Calculations on PtCuF6 (10-10) in No. 148 (7.2 Å thick film) with r2SCAN+rVV10 yield a net magnetic moment μ of 0.23 μ_B/atom.
With r2SCAN meta-GGA, we obtain for the (11-20) surface of La2ZnPtO6 in R-3 (8.5 Å film) a surface formation energy of 1.34 J/m^2.
Calculations on the (100) surface of NbSiSb in P4/nmm (7.3 Å film) with r2SCAN+SOC yield a DOS within ~0.2 eV of EF of 0.581 states/eV per atom.
Calculations on the neutral Ta vacancy (V_Ta) in WTaS2Se2 in No. 156 (24 atoms per supercell) with rev-vdW-DF2 yield a DOS within ~0.4 eV of EF of 0.276 states/eV per atom.
Calculations on V substituting for Nb in NbSi in P213 (1 in 16) with r2SCAN meta-GGA yield a substitution energy of 0.31 eV.
Calculations on a free-standing 2D crystal of TaHfS3Se in No. 6 (3L) with r2SCAN+D3(BJ) yield a DOS within ~0.2 eV of EF of 0.373 states/eV per atom.
With SevenNet-l3i5 (machine-learned potential), we obtain for MgLuNO in P4/mmm a C44 of 109.6 GPa, a Poisson's ratio νH in the Hill approximation of 0.225, a polycrystalline P-wave velocity of 6.225 km s⁻¹, a transverse elastic wave velocity in the polycrystal of 3.708 km s⁻¹ and a Debye temperature ΘD from the average sound velocity of 533.9 K.
With vdW-DF-C09, we obtain for IrTaCa (101) in No. 129 (11.2 Å thick film) a DOS within ~0.2 eV of EF of 0.913 states/eV per atom.
Calculations on TiGeO4 (100) in No. 12 (4.7 Å thick film) with r2SCAN meta-GGA yield an ionisation energy of 6.49 eV.
With HSE06 hybrid DFT, we obtain for FeTeO3F (001) in No. 14 (12.3 Å thick film) (remark: not the ground state) an average distance from each atom to its closest neighbor of 1.882 Å, a slab thickness d between the centres of the outermost atoms of 10.60 Å and a min. internuclear distance of 1.854 Å.
Calculations on a sheet of AgCuS6 in C2/m (1 layer) with HISS yield a computed E_gap of 0.00 eV.
With DFT (PBEsol), we obtain for V2NAs in No. 194 a compression modulus of 224 GPa.
Calculations on the neutral Te vacancy (V_Te) (5-fold site) in plutonium ditelluride in No. 129 (Te-rich case, periodic cell with 24 atoms) with r2SCAN meta-GGA yield a defect formation energy of 2.83 eV.
Calculations on a free-standing 2D crystal of silicon arsenide with r2SCAN meta-GGA yield a lattice parameter a of 3.670 Å, a b of 21.21 Å and a thickness excluding van der Waals radii of 4.794 Å.
Calculations on HfCu2Tl2Se4 (010) in No. 12 (7.7 Å thick film) with HSE06 hybrid DFT yield an electron affinity χ of 3.77 eV.
Calculations on a neutral Tl-on-Fr antisite defect (Tl_Fr) in TlNaFr2Cl6 in No. 225 (40 atoms per supercell) with HSE06 hybrid DFT (remark: doubtful) yield a computed maximum bandgap in the neighbourhood of the Fermi energy of 3.105 eV.
Experiment gives Fe (Im-3m) a band gap of 0 eV (a metal, no gap). Calculations on Fe in Fm-3m with HISS (remark: doubtful) yield a computed E_gap of 0.00 eV.
With HSE06 hybrid DFT, we obtain for the neutral Sb vacancy (Vac_Sb) in SbVO4 in No. 109 (24 atoms per supercell) a computed HOMO-LUMO energy gap ΔEHL of 1.087 eV, a total magnetic moment per cell of 3 μB and a largest atomic spin magnetic moment of 0.930 μB.
With r2SCAN meta-GGA, we obtain for ordered Cd0.875Hg0.125Se in No. 156 a lattice parameter a of 4.345 Å and a cell parameter along the c axis of 28.34 Å.
With PBEsol+SOC, we obtain for a substitutional B impurity at the Ni site (B_Ni) in NiBa3O4 in No. 167 (on 1 of 4 sublattice sites) a total magnetic moment per cell of 4.984 μB, a largest atomic spin magnetic moment of 1.143 μB and a largest orbital moment magnitude on any atom of 0.435 μB.
Calculations on PbCsAs (010) in No. 160 (6.5 Å thick film) with r2SCAN meta-GGA yield a surface formation energy of 0.29 J/m^2.
With MACE-MPA-0 (machine-learned potential), we obtain for layered hexagonal MoMgN2 (11-20) (4.3 Å thick film) a surface formation energy of 1.99 J/m^2.
With HSE06 hybrid DFT, we obtain for the (100) surface of Sr2InSn in P21/m (12.5 Å film) a DOS within ~0.2 eV of EF of 0.505 states/eV per atom.
With HSE06 hybrid DFT, we obtain for NiCs2H4 (100) in No. 139 (9.1 Å thick film) a surface formation energy of 0.20 J/m^2.